Computed values

* ceria (CeO2): r2SCAN shear modulus 78 GPa, elastic modulus (E) 207 GPa [experimental value: shear modulus = 82.7 GPa (cubic fluorite, ceramic, ultrasonic shear sound speed and XRD density), Young's modulus = 200 GPa (ceramic, 297 K)]
* Mg4Pt4GeSb3 in #215: r2SCAN+rVV10 shear modulus 39 GPa, elastic modulus (E) 104 GPa